First-principles data

When ordered Sn₀.₅Ge₀.₅O₂ [I-4m2, tetragonal] is calculated with MACE-MPA-0 (machine-learned potential), the average volume per atom is 13 Å3/atom.

When Ru₃Ni₂ [P4/mmm, tetragonal] is calculated with DFT (PBE) (remark: doubtful), the ΔHf is 0.2 eV per atom.

When HgCd₃S₃Se [P3m1, trigonal] is calculated with optB88-vdW, the compression modulus is 51 GPa.

When AlTaO4 [P2/c] is calculated with DFT (PBEsol), the average nearest-neighbor distance is 1.901 Å, the unit-cell parameter a is 4.529 Å, the b lattice parameter is 5.457 Å, the lattice constant c is 4.888 Å, the conventional-cell β is 91.40 degrees and the mean distance d_avg of the 8 nearest atoms from the Al site is 2.179 Å.

When ordered Ge₀.₅Si₀.₅O₂ [P2₁/c, monoclinic] (uniaxial strain ∥ [001]: +1%) is calculated with DFT (PBE), the unit-cell parameter a is 5.182 Å, the b lattice parameter is 4.350 Å, the lattice constant c is 5.219 Å, the mass density is 5.118 g/cm3, the average nearest-neighbor distance is 1.799 Å and the shortest Si–neighbor distance in the first coordination shell is 1.765 Å.

When MnPd [C2/m, monoclinic] (external pressure of 6 GPa) is calculated with DFT (PBEsol), the longest Pd–neighbour distance in the first coordination sphere is 2.852 Å and the volumetric strain is -3.635 %.

We ran DFT (PBE) on CrMoN₂ [P-3m1, trigonal] (biaxial ε∥ = +0.5%, (10-10) plane) (remark: doubtful) and found that its electronic density of states near the Fermi level (within about 0.2 eV) is 0.692 states/eV per atom, its mean Fermi velocity ⟨vF⟩ is 4.303 10⁵ m/s, its strain energy Es is 0.997 meV atom⁻¹ and its avg. in-plane stress (+ = tension) is 3.736 GPa.

We ran DFT (PBEsol) on GeTaCSn [P3m1, trigonal] and found that its unit-cell parameter a is 3.399 Å, its lattice constant c is 22.77 Å, its mass density is 8.405 g/cm3, its average nearest-neighbor distance is 2.301 Å, its shortest Ge–neighbor distance in the first coordination shell is 2.646 Å and its longest Ge–neighbour distance in the first coordination sphere is 3.399 Å.

We ran LDA (VWN) on AgY₂Ge₂ [P4/mbm, tetragonal] and found that its electronic density of states near the Fermi level (within about 0.2 eV) is 0.512 states/eV per atom.

We ran DFT (r2SCAN) on InCu₃O₂ [Pmma, orthorhombic] (remark: doubtful) and found that its unit-cell parameter a is 7.081 Å.

We ran DFT (LDA) on Hf₂ZrNb₃N₆ [P3m1, trigonal] and found that its mass density is 10.39 g/cm3, its average nearest-neighbor distance is 2.199 Å, its unit-cell parameter a is 3.132 Å, its lattice constant c is 15.26 Å and its mean distance d_avg of the 6 nearest atoms from the Zr site is 2.250 Å.

When Sn₄C₃Ge [R3m, rhombohedral] is calculated with rVV10, the ΔHf is 0.7 eV per atom.

When Si7C3Ge4 [R3m] (-3% biaxial strain in the (0001) plane, other dimensions held) is calculated with DFT (PBE), the average nearest-neighbor distance is 2.089 Å, the shortest Ge–neighbor distance in the first coordination shell is 2.267 Å and the longest Ge–neighbour distance in the first coordination sphere is 2.367 Å.

When CaHgOS [P6₃mc, hexagonal] (biaxial ε∥ = -0.8%, (0001) plane) is calculated with DFT (LDA), the strain energy Es is 0.923 meV atom⁻¹ and the avg. in-plane stress (+ = tension) is -0.970 GPa.

When breithauptite (NiSb) [P63/mmc] is calculated with DFT (PBEsol), the electronic density of states near the Fermi level (within about 0.2 eV) is 0.503 states/eV per atom.

We ran DFT (PBE) on ScHf₄N₅ [I4/m, tetragonal] (uniaxial strain ∥ [110]: -1%) and found that its lattice constant c is 4.527 Å, its mass density is 11.93 g/cm3, its average nearest-neighbor distance is 2.248 Å, its shortest Hf–neighbor distance in the first coordination shell is 2.245 Å, its longest Hf–neighbour distance in the first coordination sphere is 2.275 Å and its average transverse strain is 0.225 %.

When LaHfCoAu [Amm2] is calculated with PW91, the average volume per atom is 21 Å3/atom.

We ran PET-OMAD-S (machine-learned potential) on VSi [Cmmm, orthorhombic] (with the lattice vectors of TiSi) and found that its min. optical phonon freq. at Γ (imag. as negative) is 129.1 1/cm.

We ran SevenNet-0 (machine-learned potential) on Co₂Au [I4/mmm, tetragonal] and found that its ΔHf is 0.2 eV per atom.

When ScAuSi [P-6m2] (-1.5% biaxial strain in the (0001) plane) is calculated with DFT (PBEsol), the strain energy Es is 7.984 meV atom⁻¹ and the avg. in-plane stress (+ = tension) is -5.016 GPa.

When PbGeF₂I₂ [R-3m, rhombohedral] is calculated with r2SCAN+rVV10, the calculated band gap is 1.6 eV.

When a freestanding sheet of TaSSe is calculated with DFT (r2SCAN) (remark: doubtful), the E_vac − EF is 5.1 eV.

When TaWSe₄ [P-6m2, hexagonal] is calculated with r2SCAN+D3(BJ), the average volume per atom is 21 Å3/atom.

We ran DFT (PBE) on Ge5Si11 [Pm] (+1% biaxial strain in the (010) plane) and found that its average volume per atom is 22 Å3/atom.

We ran rigid-ion Morse (force field) on Mg5Zn2O7 [C2/m] (+3% uniaxial strain along [010]) and found that its strain energy Es is 5.498 meV atom⁻¹ and its uniaxial tensile stress (negative in compression) is 5.913 GPa.

We ran GFN1-xTB (tight binding) on 4H-silicon carbide (biaxial ε∥ = -1.5%, (0001) plane) and found that its strain energy Es is 8.038 meV atom⁻¹ and its avg. in-plane stress (+ = tension) is -7.758 GPa.

We ran DFT (PBEsol) on lead scandium tantalate [Amm2, orthorhombic] (remark: without LO-TO splitting) and found that its maximum zone-center phonon frequency (no LO-TO splitting) is 742 1/cm. Measurements on Pb2ScTaO6 (Fm-3m) find a highest zone-centre phonon of 823 cm⁻¹ (single crystal, Raman scattering).

We ran DFT (PBEsol) on Mn4Ga3Al [Pmmm] and found that its net spin moment is 1.2 μB/atom.

We ran DFT (LDA) on GaAlAsSb [P3m1, trigonal] (biaxial ε∥ = +2%, (0001) plane) and found that its unit-cell parameter a is 4.198 Å, its lattice constant c is 6.732 Å, its mass density is 4.741 g/cm3, its average nearest-neighbor distance is 2.504 Å, its shortest Ga–neighbor distance in the first coordination shell is 2.449 Å and its longest Ga–neighbour distance in the first coordination sphere is 2.596 Å.

When α-Ta2C [P-3m1] (-2% biaxial strain in the (0001) plane) is calculated with DFT (PBEsol) (remark: without LO-TO splitting), the maximum zone-center phonon frequency (no LO-TO splitting) is 694 1/cm.

When LiCa₂Ga [Fm-3m, cubic] is calculated with DFT (PBEsol), the mass density is 2.552 g/cm3, the average nearest-neighbor distance is 3.212 Å, the unit-cell parameter a is 7.417 Å and the mean distance d_avg of the 8 nearest atoms from the Ga site is 3.212 Å.

We ran DFT (r2SCAN) on Mn₂PtPd [P4/mmm, tetragonal] (remark: not the ground state; doubtful: it includes the strain energy of another functional's geometry) and found that its ΔHf is -0.6 eV per atom.